* BiGaSb2Te6 (space group R3m): rev-vdW-DF2 formation energy from the elements -0.15 eV per atom
* Ni3Cu4 (space group C2/m): PBEsol mean atomic volume 10.9 Å³ per atom
* AlB5N6 (space group P-62m): GFN1-xTB (tight binding) (remark: doubtful) direction-averaged hole mass m_h (harmonic mean) 1.473 m0
* Al2PAs (space group P-4m2), lattice parameters set to Ga2PAs values: RPBE lowest Γ-point phonon frequency excluding acoustic modes (imaginary reported as negative) 126.9 cm-1
* Sc2GaAlN4 (space group P3m1), (0001) in-plane biaxial strain of -3%, no out-of-plane cell relaxation: PBEsol mean distance to the closest neighbouring atom 1.938 Å, minimum first-shell coordination distance d_min of Ga 1.940 Å, longest Ga–neighbour distance in the first coordination sphere 1.947 Å
* BiSBr, nanosheet, -1.5% in-plane biaxial strain: PBEsol (remark: without LO-TO splitting) highest Γ-point phonon frequency 246 cm-1
* BaSe3 (space group P-42_1m), +1.5% uniaxial strain parallel to [100]: PBEsol mean atomic volume 27.1 Å³ per atom [measured: unstrained BaSe3 (P-421m): volume 28.15 Å³/atom (diffraction)]
* AgMnF3 (space group Pm-3m): MACE-MPA-0 (machine-learned potential) (remark: not the ground state) Debye temperature (elastic) 276.0 K
* LiTi2Se4 (space group Fd-3m): MACE-MPA-0 (machine-learned potential) arithmetic mean of the Voigt and Reuss shear moduli 15.26 GPa, Hill-averaged Young's modulus 41.00 GPa, C11 55.99 GPa, C12 37.45 GPa, C44 21.31 GPa
* Co3Pd (space group P-3m1): PBE magnetization M 1.34 Bohr magnetons per atom
* ZrHfSiGe (space group Pmmm): PW91 (remark: doubtful: it includes the strain energy of another functional's geometry) formation energy from the elements -0.50 eV per atom
* Zr2Si3C3Sn2 (space group P3m1), at 4 GPa: r2SCAN mean atomic volume 16.0 Å³ per atom
* Fe3IrPt3Ni5 (space group Pmmm): WC magnetization M 1.11 Bohr magnetons per atom
* Ba2ZrTiO6 (space group P4/mmm), +1.2% (001) biaxial strain: PBE (remark: doubtful: it includes the strain energy of another functional's geometry) E_strain -5.733 meV per atom
* Co3NiGe2 (space group Pm), +4.5% shear strain between [100] and [010]: MACE-MPA-0 (machine-learned potential) E_strain 5.974 meV per atom, shear stress component 3.624 GPa
* Cu3Se2 (space group Cmm2), -2.4% (001) biaxial strain: r2SCAN electronic DOS in a window of about ±0.2 eV centered on the Fermi energy 0.799 states/eV per atom, E_strain 4.651 meV per atom, avg. in-plane stress (+ = tension) -1.707 GPa
* TaCdSe2 (space group P-6m2): r2SCAN lowest Γ-point phonon frequency excluding acoustic modes (imaginary reported as negative) 20.55 cm-1
* LiGaNCl (space group R3m): LDA mean atomic volume 12.6 Å³ per atom
* Bi2S3 (space group R-3m): PBE+D3(BJ) unit-cell parameter a 4.012 Å, c-axis length 27.39 Å, calculated density 6.708 g/cm^3, mean distance to the closest neighbouring atom 2.778 Å [measured: Bi2S3 (bismuthinite, Pnma): density 6.8 g/cm³]
* CoNiCu2 (space group Pmm2), +1% uniaxial strain parallel to [001]: PBEsol electronic DOS in a window of about ±0.2 eV centered on the Fermi energy 1.070 states/eV per atom, avg. Fermi velocity v_F 2.451 10⁵ m/s, spin polarization P close to the Fermi level -63.10 %, highest spin magnetic moment among all atomic sites 1.664 Bohr magnetons
* anatase TiO2 (space group I41/amd), -1% biaxial strain in the (001) plane: B3LYP computed bandgap energy 4.02 eV [measured: unstrained TiO2 (anatase, I41/amd): band gap 3.2 eV]
* RbKSn2O3 (space group R-3m), +0.5% (0001) biaxial strain: LDA (VWN) computed lowest direct band-gap energy E_dir 0.949 eV
* Mo2S2SeTe, sheet: PBE direction-averaged hole mass m_h (harmonic mean) 5.896 m0
* WMoTe4, sheet: PW91 direction-averaged hole mass m_h (harmonic mean) 0.558 m0
* layered Li2MnO3, -1.6% uniaxial strain parallel to [010]: PBE+U (remark: doubtful) electron effective mass m* 2.01 m0
* Ta2WCN2 (space group Pm): PBEsol formation energy from the elements -0.77 eV per atom
* TiGeO4 (space group F-43m): MS2 (remark: doubtful) direction-averaged hole mass m_h (harmonic mean) 2.323 m0
* α-ZrSi (space group Pnma): PBEsol formation energy from the elements -1.03 eV per atom [measured: formation enthalpy -37 kcal/mol (FeB type, 298 K)]
* Ta6NbC7 (space group R-3m), at p = 3 GPa: PBEsol mean atomic volume 10.9 Å³ per atom
* pyrochlore Y2Mn2O7, FM spin arrangement: PBEsol magnetization M 0.55 Bohr magnetons per atom [measured: Y2Mn2O7 (Fd-3m): saturation moment per atom 0.4818 μB (powder, 5 K, magnetization versus field)]
* PtPdTe2S2 (space group Pm): optB88-vdW formation energy from the elements -0.38 eV per atom
* HCdOCl (space group P6_3mc): PBE mean atomic volume 16.1 Å³ per atom [measured: volume 14.87 Å³/atom (diffraction)]